DFT results

Crystal  Symmetry  System  expt.  Functional  Remark  Result
cubic ZrO2  Fm-3m  at 3 GPa  ZrO2 (monoclinic, P21/c) at ambient pressure: smallest direct gap 5.3 eV (electron energy loss spectroscopy)  PBE  -  calculated smallest direct gap 3.759 eV
WMoS3Se  P3m1  +1.6% biaxial strain in the (0001) plane, other dimensions held  -  GFN1-xTB (tight binding)  doubtful: it relaxed to a cell whose proportions differ from the given one's by over 8%  energy relative to the unstrained cell 5.689 meV/atom; mean in-plane stress, positive in tension 3.123 GPa
Pb3 Sn1 Te4  No. 123  +1.2% biaxial strain in the (001) plane  -  AM05  -  electron effective mass 0.12 electron masses
Ca2 F6 K1 Rb1  No. 225  -  -  PBE  -  bulk modulus 48 GPa
Al1 Mo1 Ni2  No. 225  -  -  EAM (force field)  without LO-TO splitting  highest zone-center phonon 276 cm⁻¹
Ge3 Sn1  No. 115  -  -  TPSS  -  density of states within about 0.2 eV of the Fermi level 0.058 states/eV per atom
Al1 C4 Hf6 Si1  No. 187  -  -  MACE-MPA-0 (machine-learned potential)  -  shear modulus (Hill average) 122.5 GPa; Young's modulus (Hill average) 301.8 GPa; elastic constant C11 351.7 GPa; elastic constant C12 104.6 GPa; elastic constant C13 108.6 GPa; elastic constant C33 339.9 GPa
Ga2NSb  P-4m2  -  -  optB88-vdW  doubtful  density of states within about 0.2 eV of the Fermi level 0.351 states/eV per atom
Ba2 Ir1 O6 Sr1  No. 225  -  -  LAK  -  largest spin moment on one atom 1.790 μB
Ba2 O6 Ti1 Zr1  No. 123  -1.6% uniaxial strain along [001]  -  PBE  -  lattice constant a 5.846 Å; lattice constant c 4.088 Å; density 6.059 g/cm³; mean distance to the nearest neighbour 2.196 Å; shortest distance from Ba to its first shell of neighbours 2.907 Å; longest distance from Ba to its first shell of neighbours 2.923 Å
1T-ZrSe2  -  -  smallest direct gap 1.61 eV  HSEsol  -  calculated smallest direct gap 1.758 eV
Sr5Cr2BiO10  I4/mmm  -  -  PBE+U  -  volume 14.5 Å³ per atom
zinc-blende SiGe  F-43m  at 4 GPa  -  LDA  -  volume 19.9 Å³ per atom
cubic perovskite LaScO3  -  -  -  revTPSS  doubtful: it includes the strain energy of another functional's geometry  energy relative to the P3m1 structure -24.69 meV/atom
Mo1 S2 Se2 W1  No. 6  -3% biaxial strain in the (001) plane  -  r2SCAN+D3(BJ)  -  longest distance from W to its first shell of neighbours 2.510 Å; strain normal to the (001) plane 1.709 %
MoCrSi2  P21  -2.4% biaxial strain in the (001) plane  -  r2SCAN  -  density of states within about 0.2 eV of the Fermi level 0.492 states/eV per atom; spin polarisation near the Fermi level 18.98 %
Al1 As3 Ga5 P3  No. 25  +1% uniaxial strain along [001]  -  PBEsol  -  hole mass (harmonic mean over directions) 0.168 m_e; energy relative to the unstrained cell 0.529 meV/atom; uniaxial stress, positive in tension 0.875 GPa
CoNi2Si6  Immm  +2.25% biaxial strain in the (001) plane  -  PBEsol  -  volume 13.1 Å³ per atom
NbTi2SnO8  Imm2  -  -  WC  doubtful  density of states within about 0.4 eV of the Fermi level 0.314 states/eV per atom
MgCd2ZnO4  Pm  -  -  revTPSS  doubtful: it includes the strain energy of another functional's geometry  formation energy -1.46 eV per atom
Au3 Cs1 O2  No. 164  -  -  HSE06@PBE  -  calculated smallest direct gap 2.700 eV
Ba3 Co4 Pt4  No. 63  -  -  PBE  -  lattice constant a 10.47 Å; lattice constant b 7.863 Å; lattice constant c 11.76 Å
As1 Ca4 Nb1 S8  No. 12  -  -  PET-MAD-S 1.6 (machine-learned potential)  -  formation energy -1.50 eV per atom
C4 Ge1 Si5  No. 160  -  -  rev-vdW-DF2  -  volume 12.6 Å³ per atom
Al1 Co1 Ni1 Ru1  No. 216  -  -  PBE  -  magnetic moment 0.51 μB per atom
C1 Ge3 Sn4  No. 38  -  -  PBEsol  -  formation energy 0.37 eV per atom
Cd3MnTe4  Pmm2  +1.5% biaxial strain in the (001) plane  -  r2SCAN  -  lattice constant a 4.664 Å; lattice constant b 9.335 Å; lattice constant c 6.353 Å; density 5.418 g/cm³; mean distance to the nearest neighbour 2.797 Å; shortest distance from Te to its first shell of neighbours 2.749 Å
Al1 N2 Y1  No. 5  -  -  PET-OMat-S (machine-learned potential)  -  volume 14.1 Å³ per atom
Co3 Pt1 Si4  No. 146  -  -  PET-OMat-S (machine-learned potential)  -  shear modulus (Hill average) 75.67 GPa; Young's modulus (Hill average) 202.3 GPa; elastic constant C11 307.2 GPa; elastic constant C12 154.0 GPa; elastic constant C13 147.4 GPa; elastic constant C33 349.1 GPa
Cu1 K5 Se3  No. 189  -1.5% biaxial strain in the (0001) plane  -  PBEsol  -  lattice constant a 8.510 Å; lattice constant c 4.842 Å; density 2.712 g/cm³; mean distance to the nearest neighbour 2.842 Å; shortest distance from Se to its first shell of neighbours 2.376 Å; longest distance from Se to its first shell of neighbours 2.376 Å
Al2PSb  P-4m2  -  -  PBEsol  -  lattice constant a 4.100 Å; lattice constant c 5.817 Å; density 3.510 g/cm³; mean distance to the nearest neighbour 2.470 Å
S1 Ta1 Te3 W1  No. 156  at 4 GPa  -  rev-vdW-DF2  -  density of states within about 0.2 eV of the Fermi level 0.833 states/eV per atom